{"compound": "Cs2NaAlCl6", "space_group": "Fm-3m", "system": "-2% biaxial strain in the (001) plane", "method": "DFT-PBEsol", "density [g/cm^3]": 3.391, "mean nearest-neighbour distance [Å]": 2.605, "shortest Cl–neighbor distance in the first coordination shell [Å]": 2.315, "longest Cl bond length in the first coordination shell [Å]": 2.348, "εzz (z normal to the (001) plane) [%]": 1.329}
{"compound": "CaPbTi2O6", "space_group": "Pmm2", "method": "DFT-PBEsol", "density [g/cm^3]": 5.772, "mean nearest-neighbour distance [Å]": 1.964, "length of lattice vector a [Å]": 3.758, "b-axis length [Å]": 7.595, "Ca-site bond length averaged over the 12 nearest neighbours [Å]": 2.764}
{"compound": "hexagonal Mo₃S₈Sn", "space_group": "No. 187", "method": "PBE+D3(BJ)", "density [g/cm^3]": 5.003, "mean nearest-neighbour distance [Å]": 2.447, "length of lattice vector a [Å]": 3.258, "unit cell dimension c [Å]": 23.94, "Sn-site bond length averaged over the 6 nearest neighbours [Å]": 2.513}
{"compound": "cubic Ba₂CoO₆W", "space_group": "No. 225", "method": "DFT-PBEsol", "density [g/cm^3]": 7.813, "mean nearest-neighbour distance [Å]": 2.136, "length of lattice vector a [Å]": 8.049, "Co-site bond length averaged over the 6 nearest neighbours [Å]": 2.085, "observed": "a = 8.108 Å (diffraction)"}
{"compound": "hexagonal AgLuSn", "space_group": "No. 189", "method": "DFT-r2SCAN", "density [g/cm^3]": 9.872, "mean nearest-neighbour distance [Å]": 2.899, "length of lattice vector a [Å]": 7.267, "unit cell dimension c [Å]": 4.430, "Lu-site bond length averaged over the 15 nearest neighbours [Å]": 3.395, "observed": "a = 7.238, c = 4.425 Å (polycrystal, X-ray diffraction)"}
{"compound": "Hf2TiN3", "space_group": "C2/c", "method": "DFT-PBE", "density [g/cm^3]": 11.16, "mean nearest-neighbour distance [Å]": 2.205, "length of lattice vector a [Å]": 5.455, "b-axis length [Å]": 9.468, "unit cell dimension c [Å]": 5.459, "∠(a, c) of the conventional cell [°]": 109.4}
{"compound": "cubic ordered AlP₀.₂₅As₀.₇₅", "space_group": "No. 215", "system": "under uniaxial strain of +2% in the [001] direction", "method": "DFT-PBEsol", "density [g/cm^3]": 3.366, "mean nearest-neighbour distance [Å]": 2.421, "shortest Al–neighbor distance in the first coordination shell [Å]": 2.399, "longest Al bond length in the first coordination shell [Å]": 2.457, "average transverse strain [%]": -0.655}
{"compound": "Ga3As2Sb", "space_group": "Pm", "method": "DFT-PBE", "density [g/cm^3]": 5.165, "mean nearest-neighbour distance [Å]": 2.516, "length of lattice vector a [Å]": 7.244, "b-axis length [Å]": 4.176, "unit cell dimension c [Å]": 10.22, "∠(a, c) of the conventional cell [°]": 90.06}